Within HSE, double perovskite cesium sodium scandium chloride is found to have a theoretical band gap of 5.54 eV.
K2CdZnF6 (Fm-3m) was studied in HSE, where its theoretical band gap equals 5.60 eV.
Within HSE, BaGa$_{2}$SnSe$_{6}$ (No. 1) is found to have a theoretical band gap of 2.52 eV. In experiments on BaGa2SnSe6 (trigonal, R3), the band gap is 1.95 eV.
half-Heusler YNiBi was studied in HSE, where its theoretical band gap equals 0.31 eV.
Within HSE, β-zinc oxalate is found to have a theoretical band gap of 5.19 eV.
Within HSE06 with spin-orbit coupling, NaTlI2 (I4/mcm) is found to have a theoretical band gap of 1.99 eV.
CaMgMnN2 (P21/m) was studied in HSE, where its theoretical band gap equals 2.13 eV.
Within r²SCAN, CsCl-type scandium arsenide (No. 221) is found to have a theoretical band gap of 0.00 eV. Measurements on ScAs (Fm-3m) find a band gap of 0 eV (metallic, no gap).
Within HSE, Y$_{2}$VReN$_{6}$ (No. 146) is found to have a theoretical band gap of 1.89 eV.
Pb₂OsI₆ (No. 14) was studied in r²SCAN+rVV10, where its theoretical band gap equals 1.14 eV.
Within GW (G0W0@r²SCAN), Ta3Rh2IrSn3 (Imm2) (start: r²SCAN) is found to have a theoretical band gap of 1.35 eV.
Within HSE, ReCl$_{4}$ (rhenium tetrachloride) (No. 18) is found to have a theoretical band gap of 2.16 eV.